Calculated properties

Formula, Space group, Case, Theory, Remark, Result, lab value
SnCu, No. 63, -, PBEsol, -, DOS near EF (about ±0.2 eV) 0.347 states/eV per atom; average Fermi velocity 10.48 10⁵ m/s; polarization-averaged intraband plasma energy 8.337 eV; ρ0λ averaged over transport directions 8.808 10⁻¹⁶ Ω m²; relative energy vs. the P63/mmc polymorph 55.67 meV atom⁻¹, -
SbAs2P9, No. 1, -, LDA, doubtful: it includes the strain energy of another functional's geometry, ΔHf 0.13 eV per atom, -
Cs2SnH6, Fm-3m, -, PET-OMat-S (machine-learned potential), -, ΔHf -0.05 eV per atom, -
InGaAl2N4, No. 121, "+2.4% biaxial strain in the (001) plane, other dimensions held", evGW0@r2SCAN, -, calculated minimum direct energy gap 3.040 eV, -
ZrS3, No. 11, -3.6% biaxial strain in the (001) plane, PBEsol on HSE06 bands + spin-orbit coupling, -, "electron mobility averaged over all directions at 300 K 98.18 cm2/V·s; average electron mobility in the strained plane at 300 K 120.5 cm2/V·s; 300 K electron mobility, perpendicular to the plane of strain 53.53 cm2/V·s; μh (300 K, directional average) 57.94 cm2/V·s; average hole mobility in the strained plane at 300 K 79.76 cm2/V·s; out-of-plane hole mobility at 300 K (normal to the strain plane) 14.30 cm2/V·s", "ZrS3 (P21/m): electron mobility = 10.3 cm²/(V s) (2.3e+16 carriers per cm³, 289 K, Hall mobility, Hall effect)"
RbZnGaBr6, No. 149, -, r2SCAN, -, ΔHf -1.28 eV per atom, -
Ti2TaC3, P-3m1, -, MS0, -, ΔHf -0.81 eV per atom, -
Li2TiF6, No. 162, -, r2SCAN+D3(BJ), -, static relative permittivity 9.6, -
Sr3Al2Se6, I4/mmm, -, MACE-MPA-0 (machine-learned potential), without LO-TO splitting, highest phonon wavenumber at q = 0 (without LO–TO splitting) 375 cm⁻¹, -
HfSe2, No. 166, at 1 GPa, rev-vdW-DF2, without LO-TO splitting, highest phonon wavenumber at q = 0 (without LO–TO splitting) 216 cm⁻¹, -
POFCl2, No. 14, at 2 GPa, r2SCAN+D3(BJ), without LO-TO splitting, highest phonon wavenumber at q = 0 (without LO–TO splitting) 1329 cm⁻¹, -
CsRbPdH4, No. 118, -, r2SCAN, -, highest zone-center phonon frequency of the computed cell 1870 cm⁻¹; mixing enthalpy with respect to P42/mnm Cs2PdH4 and P42/mnm Rb2PdH4 6.993 meV atom⁻¹, -
CdMgZn2Te4, No. 82, -, r2SCAN, -, ΔHf -0.68 eV per atom, -
InGa2AlP3Sb, No. 8, -, PBEsol, -, ΔHf -0.26 eV per atom, -
NbVF6, No. 139, +3% biaxial strain in the (001) plane, MACE-MPA-0 (machine-learned potential), -, highest zone-center phonon frequency of the computed cell 516.9 cm⁻¹; ΔE vs. the undeformed cell 18.27 meV atom⁻¹; avg. in-plane stress (+ = tension) 5.113 GPa, -
NaYSeTe, R3m, -, mTASK, -, calculated minimum direct energy gap 3.691 eV, -
ScMoC2, No. 194, -, PET-MAD-S 1.6 (machine-learned potential), without LO-TO splitting, highest phonon wavenumber at q = 0 (without LO–TO splitting) 728 cm⁻¹, -
KNaSr2Br6, R3, -, HSE06, -, V/N 37.1 Å³/atom, -
CaAl2S4, P-42m, -, r2SCAN, doubtful, directionally averaged hole effective mass (harmonic mean) 1.169 m_0, -
cubic antiperovskite Ca3GeO, No. 221, -, r2SCAN, -, V/N 20.8 Å³/atom, volume = 21.14 Å³/atom (diffraction)
MgTiF6, Fm-3m, -, GLLB-SC, doubtful, directionally averaged hole effective mass (harmonic mean) 3.382 m_0, -
MoCo4Al3, No. 123, -, mTASK, -, calculated band gap Eg 0.00 eV, -
Zr3ScCd4, I4mm, -, OFR2, -, calculated band gap Eg 0.00 eV, -
CGe2Si5, No. 25, -, r2SCAN, -, V/N 17.9 Å³/atom, -